Calculated properties

compound; symmetry; system; theory; result; experiment
AuNa3O; Pm-3m, #221; -; PBEsol on HSE06 bands + SOC; "isotropically averaged electron mobility μ_e at 300 K 141.0 cm²/(V s); mean electron mobility in the plane of strain at 300 K 141.0 cm²/(V s); 300 K electron mobility, perpendicular to the plane of strain 141.0 cm²/(V s); μ_p at 300 K (isotropic average) 23.03 cm²/(V s); in-plane averaged hole mobility μ_h (strained plane, T = 300 K) 23.03 cm²/(V s); hole mobility perpendicular to the strained plane at 300 K 23.03 cm²/(V s)"; -
L10 PtCo; -; -1% uniaxial strain along [001]; optB88-vdW; "N(E) within ~0.2 eV of E_F 1.173 states/eV per atom; mean carrier speed at the Fermi energy 3.743 10⁵ m/s; electron spin polarization in an energy window around E_F -63.60 %; highest spin moment of any atom 1.834 μ_B; strain energy E_s 0.875 meV per atom; uniaxial stress (tension positive) -2.061 GPa"; PtCo (P4/mmm): ordered moment = 1.7 μB (for Co, on a powder)
GaZn2Cd; P4/mmm, #123; on the lattice of AuZn2Ga; DFT-HSE06; calculated E_gap 0.00 eV; -
CuPtPd2; P4/mmm, #123; -; SevenNet-0 (machine-learned potential); V/N 14.6 Å3/atom; -